With GW (G0W0@PBE), we obtain for Si3As4 (P-43m) (-4.5% uniaxial strain along [111], other dimensions held) a computed energy gap of 0.53 eV.
With HISS+SOC, we obtain for ordered ZnHf0.5Zr0.5N2 (P2/m) a computed energy gap of 2.93 eV.
Calculations on RuAl2 (I4/mmm) (under biaxial strain of -0.75% in the (100) plane) with SG4 yield a computed energy gap of 0.00 eV. In the lab, unstrained RuAl2 (Fddd) shows a band gap of 0.3 eV (polycrystal, 95% dense, Arrhenius fit of resistivity above 500 K).
Calculations on Ge2SeTe (R3m) (R3m order with 40% unlike pairs) with rev-vdW-DF2 yield a computed energy gap of 0.27 eV.